Formula; Symmetry; Case; Theory; Remark; Result; experiment
SnTcO4; I41md; (211) surface; r²SCAN; may be polar; surface energy γ 1.65 J/m^2; -
Sr4Sb2O9; P321; -; r²SCAN; -; magnetization M 0.00 μB/atom; -
CoIr; I41/amd; -; r²SCAN; -; "shear modulus μ 128 GPa; Young's modulus of elasticity 332 GPa"; -
YAu3O6; P2/m; -; r²SCAN; -; "crystallographic density Dx 9.03 g/cm3; energy relative to competing phases 47 meV per atom; atomisation energy per atom 4.21 eV atom⁻¹"; -
CdPo; P63mc; -; r²SCAN; -; ΔHf -0.36 eV atom⁻¹; -
AsTeF; P21; -; r2SCAN+rVV10; -; ΔHf -0.99 eV atom⁻¹; -
MnNb2N3; P-62m; -; r²SCAN; -; "crystallographic density Dx 7.40 g/cm3; energy relative to competing phases 131 meV per atom; atomisation energy per atom 6.04 eV atom⁻¹; DOS at EF 0.21 per eV per atom"; -
Ga9O8; C2/m; -; the learned potential PET-MAD, at its own relaxed structure and not DFT's; -; "equilibrium volume predicted by a machine-learned interatomic potential 12.68 Å³ per atom; E_f (MLIP energies, MLIP-relaxed geometries) -1.523 eV atom⁻¹; ML-potential decomposition energy (negative if stable, all structures relaxed with the same potential) 119 meV per atom"; -
KLi3Ti2F12; R-3c; -; HSE06; -; calculated lowest direct bandgap 7.17 eV; -
LaCo6Si6; C2/m; -; r²SCAN; -; "site magnetic moment (max.) 0.81 μB; magnetic polarization J 0.00 T; magnitude of the spin polarisation of the Fermi-level density of states 0.00 %; energy by which FM order is favored over the best competing order -14 meV per magnetic atom"; -
Ti15Mn8Co8Ga; R3m; -; r²SCAN; -; bulk elastic modulus 173 GPa; -
Li2C2O4·8H2O; P-1; -; r²SCAN; -; ΔHf -1.18 eV atom⁻¹; -
Ag2GeS3; Cmc21; -; r²SCAN; -; average volume per atom 22.4 Å³ per atom; volume 22.06 Å³/atom (diffraction)
BaCeN2; P63/mmc; -; HSE06; -; magnetization M 0.00 μB/atom; -
TaIr2; I41/amd; -; r²SCAN; -; "crystallographic density Dx 20.57 g/cm3; energy relative to competing phases -5 meV per atom; atomisation energy per atom 8.12 eV atom⁻¹; DOS at EF 0.38 per eV per atom"; -
KMn3Fe2O8(OH)3; P63/m; -; r2SCAN+U; -; "site magnetic moment (max.) 3.98 μB; magnetic polarization J 0.00 T; energy by which FM order is favored over the best competing order -38.5 meV per magnetic atom"; -